* Ni₅Mn₂O₈ in Immm, No. 71: r2SCAN+U crystal density 5.94 g cm⁻³, ΔE vs. competing phases 28 meV per atom
* K₂TiTeS₂ in Cmcm, No. 63: HSEsol calculated minimum direct band gap 1.37 eV, crystal density 3.13 g cm⁻³, ΔE vs. competing phases -1 meV per atom
* RbBaAlF₆ in F4̄3m, No. 216: r2SCAN+rVV10 atomic volume 15 Å³ per atom
* PtCd3Zn in P213: r2SCAN+rVV10 net magnetization 0.0 μB/atom
* Rb₂PdS₆ in P4₂/m, No. 84, gap: HSE06, wavelength: 589, thickness: 500: an independent-particle absorption spectrum (r2SCAN+rVV10, shifted to HSE06's gap) calculated blueshift of the optical absorption onset from the electronic band gap 0.49 eV, difference in optical absorption threshold between polarizations 0.23 eV, abs. coeff. (589 nm) 0.00 per μm, theoretical maximum solar cell efficiency for a film 500 nm thick 10.8 %, refractive index n (λ = 589 nm) 2.60, birefringence at 589 nm 0.017
* SrCrF₄ in I4/mcm, No. 140: r2SCAN+U formation energy per atom -3.5 eV per atom
* RbNbO(AsO₄)Cl in P4/nmm, No. 129: HSE06 calculated Eg 4.8 eV
* CoPS in P2₁3, No. 198: PBE G 127 GPa, tensile modulus 299 GPa
* AgMoO2F4 in C2/m: r2SCAN+U net magnetization 0.1 μB/atom
* Cd(OH)F·2H₂O in Cm, No. 8: r2SCAN+D4 net magnetization 0.0 μB/atom
* LaBiOS₂ in P4/nmm, No. 129: HSE06+D3 calculated Eg 1.2 eV [experiment: optical gap 1.0 eV (from a Tauc plot that assumes a direct transition, at an unstated temperature, by diffuse reflectance, on a powder)]
* TlCoCl₃ in Pnma, No. 62: HSE06 largest local moment 2.73 Bohr magnetons, μ0M 0.29 T